Compound & Space group & Case & Method & Remark & Mean atomic volume [Å^3/atom] & experiment \\
\hline
InSe$_{3}$ & Cmcm & - & rev-vdW-DF2 & - & 24.0 & - \\
TaGe & P6$_{3}$/mmc & - & r²SCAN & - & 21.8 & - \\
ZrSeTe & P3m1 & - & r2SCAN+D3(BJ) & - & 28.2 & - \\
Sc2Zn5Cd & Amm2 & - & r²SCAN & - & 17.1 & - \\
Cu$_{4}$AgAl$_{5}$ & P4/mmm & +1.2% strain applied along the [110] axis & HSEsol & - & 13.7 & - \\
Mg$_{4}$Pd$_{3}$In & P4/mmm & +1.2% strain applied along the [001] axis & r²SCAN & - & 17.1 & - \\
NpCl$_{3}$ (neptunium(III) chloride) & P6$_{3}$/m & - & r²SCAN & - & 25.6 & volume = 25.36 Å³/atom (diffraction) \\
Ce$_{2}$Zn$_{17}$ & R-3m & - & MACE-MPA-0 (machine-learned potential) & - & 16.4 & volume = 16.68 Å³/atom (diffraction) \\
Fe5Si & P-3m1 & -1% biaxial strain in the (0001) plane & WC & - & 10.6 & - \\
TiPt2S2Se4 & P3m1 & at 0.5 GPa & GFN1-xTB (tight binding) & doubtful: it relaxed to a cell whose proportions differ from the given one's by over 8% & 17.8 & - \\
ordered Sn$_{0.625}$Si$_{0.375}$ & P-4m2 & - & GFN1-xTB (tight binding) & - & 28.8 & - \\
Pd & Im-3m & - & GGA-PBEsol & - & 14.7 & Pd (Fm-3m): volume = 14.75 Å³/atom (diffraction) \\
Ni & Fm-3m & +1% biaxial strain in the (110) plane & LDA & - & 10.2 & unstrained Ni (Fm-3m): volume = 10.94 Å³/atom (diffraction) \\
Mg4ZnHgAs4 & P3m1 & - & TPSS & - & 21.1 & - \\
InSH & Pm & - & r2SCAN+D3(BJ) & - & 22.2 & - \\
Mn$_{2}$FeNi$_{6}$ & C2/m & - & SevenNet-0 (machine-learned potential) & - & 11.3 & - \\